Calculated properties

With r2SCANh, we obtain for Si3P4S12 [I-43d] a volume of 26.3 Å³/atom.

With DFT-r2SCAN, we obtain for thallium indium ditelluride (TlInTe2) [I-42d] a volume of 38.7 Å³/atom. Experimentally, TlInTe2 (I4/mcm) has a volume of 32.38 Å³/atom (diffraction).

With DFT-PBE, we obtain for NiCo [Pnma] a volume of 10.9 Å³/atom.

With DFT-r2SCAN, we obtain for Be2Ir3Sr [P6/mmm] a volume of 14.8 Å³/atom.

Calculations on CrY3O6 [R3] with r2SCAN+U yield a volume of 13.1 Å³/atom.

Calculations on molybdenum trioxide (MoO3) [Cmcm] with DFT-r2SCAN yield a volume of 13.1 Å³/atom. Experiment gives MoO3 (Pnma) a volume of 12.69 Å³/atom (diffraction).

Calculations on copper(II) fluoride (CuF2) [Pbcn] with r2SCAN+D4 yield a volume of 11.2 Å³/atom. Experiment gives CuF2 (P21/c) a volume of 11.57 Å³/atom (diffraction).

With DFT-PBE, we obtain for Ge3B4O8S4 [P1] a volume of 27.6 Å³/atom.

Calculations on Li2FeN2 [Ibam] with r2SCAN+rVV10 yield a volume of 10.0 Å³/atom.

With DFT-HSE06, we obtain for ZnHg2F6 [R-3] a volume of 15.4 Å³/atom.

Calculations on ScNbO [P4/nmm] with DFT-r2SCAN yield a volume of 13.9 Å³/atom.

Calculations on P2H4S [Cmcm] with r2SCAN+D4 yield a volume of 15.3 Å³/atom.